We ran PBEsol on YLuV2O8 (I-4) (remark: without LO-TO splitting) and found that its highest-frequency Γ mode without LO–TO splitting is 830 cm-1.

When ordered In0.5Al0.5P0.25As0.75 (Cm) is calculated with LDA, the heat of formation is -0.36 eV/atom.

When Zn2TiPbO6 (R3) is calculated with PBEsol, the bulk elastic modulus is 169 GPa.

When Ta3Nb4 (I4/mmm) is calculated with WC, the DOS within ~0.2 eV of EF is 1.515 states/eV per atom.

When ordered Rb2PtSTe0.5Se0.5 (Cm) is calculated with AK13 (remark: doubtful), the hole conductivity effective mass (directional harmonic mean) is 1.790 mₑ.

When LiC2N2Br (C2/m) is calculated with HSE06, the heat of formation is 0.16 eV/atom.

When CdGeN2 (R-3m) is calculated with PBEsol, the heat of formation is 0.73 eV/atom.

When ordered Al0.6Ga0.4Sb0.4As0.6 (Cm) (under biaxial strain of +0.5% in the (001) plane) is calculated with HSE06, the lattice constant a is 13.84 Å, the unit cell dimension b is 4.175 Å, the c-axis lattice parameter is 10.15 Å, the D_calc is 4.501 g/cm^3, the mean nearest-neighbour (NN) spacing is 2.504 Å and the distance from gallium to the closest atom in its first coordination shell is 2.465 Å.

We ran PBEsol on ZnGeN2 (R-3m) and found that its hole conductivity effective mass (directional harmonic mean) is 0.621 mₑ, its arithmetic mean of the Voigt and Reuss shear moduli is 102.1 GPa, its VRH Young's modulus is 264.5 GPa, its c11 is 444.5 GPa and its c12 is 126.6 GPa.

When Cd4Hg2S3Te2Se (Cm) is calculated with PET-OMAD-S (machine-learned potential), the heat of formation is -0.37 eV/atom.

When chalcopyrite ZnGeSb2 (under biaxial strain of +1.5% in the (001) plane) is calculated with HSE06, the calculated energy band gap is 0.31 eV.

We ran LDA on ZrC (P6/mmm) and found that its DOS within ~0.2 eV of EF is 0.489 states/eV per atom.

As measured, HfH2 (I4/mmm) has a = 3.478, c = 4.361 Å (diffraction) and a density of 11.37 g/cm³ (tetragonal, 298 K). We ran r²SCAN on ε-HfH2 (I4/mmm) and found that its lattice constant a is 3.460 Å, its c-axis lattice parameter is 4.290 Å, its D_calc is 11.67 g/cm^3, its mean nearest-neighbour (NN) spacing is 2.035 Å and its average distance from Hf to its 8 nearest neighbors is 2.035 Å.

We ran PBEsol on CaMg7 (P-6m2) and found that its DOS within ~0.4 eV of EF is 0.507 states/eV per atom, its arithmetic mean of the Voigt and Reuss shear moduli is 12.82 GPa, its VRH Young's modulus is 34.10 GPa, its frequency of the highest optical mode at Γ in the computed cell is 243.7 cm-1, its ν (Hill average) is 0.330 and its speed of sound (longitudinal, polycrystalline) is 5.327 km s⁻¹.

When Ta2W4Mo (R-3m) (-0.8% uniaxial deformation along [0001]) is calculated with r²SCAN, the volume per atom is 16.3 Å³/atom.

When Y2Ir2Cu (Immm) is calculated with r²SCAN (remark: without LO-TO splitting), the highest-frequency Γ mode without LO–TO splitting is 207 cm-1.

We ran PET-MAD-S 1.6+D3(BJ) (machine-learned potential) on AuSnAs (R3m) (remark: without LO-TO splitting) and found that its highest-frequency Γ mode without LO–TO splitting is 263 cm-1.

We ran revTPSS on NbPd2Pt (P4/mmm) and found that its volume per atom is 15.3 Å³/atom.

We ran PBEsol+DMFT on Ti2CO (P4/mmm) and found that its largest lasting magnetic moment of any d shell in the paramagnetic regime is 0.168 μB, its maximum instantaneous local moment of a d shell is 1.511 μB and its mass enhancement m*/m is 1.231.

When RbMgTlF4 (I4mm) is calculated with TASK, the calculated lowest direct bandgap is 6.297 eV.

When ordered Ta0.5Nb0.5SiC2 (P3m1) (under biaxial strain of -3% in the (10-10) plane) is calculated with TM, the strain-induced change in total energy is 30.97 meV/atom and the average in-plane stress (tensile positive) is -14.01 GPa.

We ran HSE06 on KHg2InSe4 (I222) and found that its heat of formation is -0.67 eV/atom.

We ran r²SCAN on ordered Rb0.5Cs0.25K0.25AgS (C2/m) and found that its volume per atom is 27.3 Å³/atom.

When cubic CaZrF6 (Fm-3m) is calculated with DD-r2SCANH, the calculated lowest direct bandgap is 13.70 eV.

We ran HSE06 on MgScCu4 (F-43m) (cell parameters taken from MgYCu4) and found that its DOS within ~0.2 eV of EF is 0.427 states/eV per atom.

When InNiO2 (C2/m) is calculated with PBEsol, the volume per atom is 12.1 Å³/atom.

We ran r²SCAN on ZnY2ScC (P4/mmm) and found that its heat of formation is -0.46 eV/atom.

We ran optB88-vdW on TaNb2S2Se4 (P3m1) (remark: doubtful: it includes the strain energy of another functional's geometry) and found that its heat of formation is -0.94 eV/atom.

We ran MACE-MPA-0 (machine-learned potential) on MgFeO4 (Pnc2) and found that its arithmetic mean of the Voigt and Reuss shear moduli is 44.91 GPa, its VRH Young's modulus is 116.8 GPa, its ν (Hill average) is 0.301, its speed of sound (longitudinal, polycrystalline) is 6.511 km s⁻¹, its transverse wave speed cT in a polycrystalline solid is 3.477 km s⁻¹ and its elastic-constant Debye temperature TD is 524.1 K.

We ran r2SCAN+rVV10 on CoCu8 (I4/mmm) and found that its magnetic moment is 0.20 μ_B/atom.

We ran HSE06 on MgGa2S3Se (P1) (cell parameters taken from CdGa2S3Se) and found that its calculated energy band gap is 3.43 eV.

When Si5C3 (R3m) is calculated with PBEsol, the heat of formation is 0.19 eV/atom.